First-principles data

| formula | symmetry | case | method | remark | calculated band gap [eV] | experiment |
|---|---|---|---|---|---|---|
| germanium monotelluride | - | (112̄0)-oriented film, about 8 Å thick | LDA | - | 0.79 | - |
| Ga₅AlP₆ | No. 8 | - | HSE06@PBE | - | 2.24 | - |
| AuBi₂ | - | (111)-oriented film, about 8 Å thick, with Sb for the outermost Bi | RPBE | - | 0.00 | - |
| TaW | - | (100) film, about 11 Å thick, with Mo for the outermost Ta | GGA-PBE | - | 0.00 | - |
| In₃Ga₂P₃SbAs | No. 6 | - | GGA-PBEsol | - | 0.00 | - |
| Sn₃SSe₂ | No. 164 | - | HSE | doubtful: the k-points may have missed a band edge, or a crossing of bands | 0.29 | - |
| zinc-blende GaP | F-43m | - | GGA-PBEsol | - | 1.46 | band gap = 2.26 eV (300 K) |
| Cu₃In₂AlO₆ | - | (100)-oriented film, about 14 Å thick (on the ordered crystal's own axes) | optB86b-vdW | - | 0.20 | - |